First-principles data

When the (1 0 0) surface of orthorhombic Ag4 Pd3 in Immm, orthorhombic (4.2 Å film) is calculated with EAM (force field), the γ_surf is 1.39 J/m². When the (1 1 0) surface of tetragonal O4 Ru1 Ta1 in I41md, tetragonal (7.2 Å film) is calculated with MACE-MPA-0 (machine-learned potential), the γ_surf is 1.11 J/m². Experimentally, CdS (P63mc) has a longitudinal speed of sound of 4.25 km/s (single crystal, low temperature, resonant Brillouin scattering) and a transverse speed of sound of 1.8 km/s (300 K). Experimentally, CdS (wurtzite, P63mc) has a Debye temperature of 219 K (0 K). When rock salt cadmium(II) sulfide in Fm-3m, cubic is calculated with HSE, the polycrystalline P-wave velocity is 4.707 km s⁻¹, the aggregate shear-wave velocity VS is 2.524 km s⁻¹ and the θD from the mean sound velocity is 307.8 K. We ran rVV10 on a 2D sheet of orthorhombic Ga2 Se1 Te1 in Pnma, orthorhombic (1 layer) and found that its cleavage energy is 0.29 J/m². When the (11-20) surface of CrTiSiN in R3m (7.2 Å film) is calculated with HSE, the largest atomic spin magnetic moment is 3.373 μB. When a slab model of the (100) surface of In1 Mg1 Pt2 (about 8 Å thick ({110} on the underlying tetragonal axes)) is calculated with GGA-PBEsol, the length of lattice vector a is 4.155 angstrom, the lattice parameter b is 7.540 angstrom, the nearest-neighbor distance averaged over all atoms is 2.712 angstrom and the thickness between the outermost atoms is 6.934 angstrom. When triclinic K1 O4 Se1 in P-1, triclinic is calculated with GGA-PBEsol, the me* is 1.39 m₀. We ran GGA-PBEsol on Li_i^× in rhombohedral As1 O6 Sr2 Y1 in R-3, rhombohedral (30-atom cell) (remark: doubtful: the moment doesn't fit the electron count, so bands are partly filled on this k-mesh) and found that its total magnetic moment per cell is 0.713 μB and its largest atomic spin magnetic moment is 0.160 μB. When orthorhombic Bi3 In1 Te6 in Cmc21, orthorhombic is calculated with PET-OMat-S (machine-learned potential), the lowest optical-branch frequency at the BZ center (negative for an imaginary mode) is 11.86 cm-1. When the (11-20) surface of trigonal C2 Hf2 N1 Zr1 in P3m1, trigonal (9.8 Å film) is calculated with LDA, the vacuum work function is 3.25 eV. When the (1 1 0) surface of orthorhombic Co4 Fe1 Ir1 in Pmmm, orthorhombic (6.2 Å film) is calculated with GGA-PBEsol (remark: not the ground state), the vacuum work function is 5.24 eV. When Ti_Al^× (8-fold site) in tetragonal Al3 Co2 Ti1 in P4/mmm, tetragonal (24-atom cell) is calculated with r²SCAN, the density of states within about 0.4 eV of the Fermi energy is 0.567 states/eV per atom. When a neutral S-on-W antisite (next to 6 Se) in W3MoS2Se6 in Cm (24-atom cell) is calculated with HSE06+D3(BJ), the computed largest energy gap near the Fermi level is 0.402 eV and the computed HOMO-LUMO gap is 0.000 eV. We ran SCAN+rVV10 on O_i^× in monoclinic In8 P5 Sb3 in Pm, monoclinic (32-atom cell, from the pure elements) (remark: doubtful: it includes the strain energy of another functional's geometry) and found that its formation energy E_f is -2.09 eV. When Rh_Si (6-fold site) in hexagonal Pt2 Si3 in P63/mmc, hexagonal (16.7% Rh) is calculated with LDA, the density of states within about 0.4 eV of the Fermi energy is 0.406 states/eV per atom. We ran PBEsol+D3 on I substituting for Se (3-fold site) in a sheet of Bi2Sb2Se3Te3 (1 in 6) (remark: doubtful: it includes the strain energy of another functional's geometry) and found that its energy of substitution is -0.11 eV. In the lab, GaSe (P63/mmc) shows a band gap of 2.0 eV. We ran r2SCAN50 on beta-gallium(II) selenide and found that its computed largest energy gap near the Fermi level is 4.020 eV and its computed HOMO-LUMO gap is 4.020 eV. When tetragonal Ge1 Hf2 O8 Zr1 in I-42m, tetragonal is calculated with r²SCAN, the computed largest energy gap near the Fermi level is 4.827 eV and the computed HOMO-LUMO gap is 4.827 eV. We ran HSE on the (1 1 0) surface of tetragonal Co2 Ni1 Rh1 in P4mm, tetragonal (5.4 Å film) and found that its computed band gap Eg is 0.00 eV. When rhombohedral Ba1 Mg1 O8 Se2 in R-3, rhombohedral is calculated with GGA-PBEsol, the volume per atom is 13.6 A^3/atom. When Ca_Zn in ilmenite-type zinc metastannate (1 in 8) is calculated with MACE-MPA-0 (machine-learned potential), the energy of substitution is -3.45 eV. When P_O (site 4 of 4) in orthorhombic Ca1 O6 Sr1 Ti2 in Pmc21, orthorhombic (1 in 24) is calculated with HSE, the computed largest energy gap near the Fermi level is 1.553 eV, the computed HOMO-LUMO gap is 1.553 eV, the total magnetic moment per cell is 1 μB and the largest atomic spin magnetic moment is 0.449 μB. We ran GGA-PBEsol on a neutral Ru vacancy (site 3 of 3) in Ru5CoAl6 in P4/mmm (24-atom cell) and found that its density of states within about 0.4 eV of the Fermi energy is 0.669 states/eV per atom. When a slab model of the (100) surface of Cd1 Cl2 F2 Rb2 (about 9 Å thick (on the ordered crystal's own axes), with Zn for the outermost Cd) is calculated with vdW-DF-cx, the electron affinity (EA) is 2.03 eV.